Computed values

Compound & Space group & measured & Theory & Volume [Å³/atom] \\
\hline
beta-MoB₂ & - & MoB2 (P6/mmm): volume = 8.36 Å³/atom (diffraction) & rev-vdW-DF2 & 9 \\
RuI₃ & Pmmn, no. 59 & - & rev-vdW-DF2 & 33 \\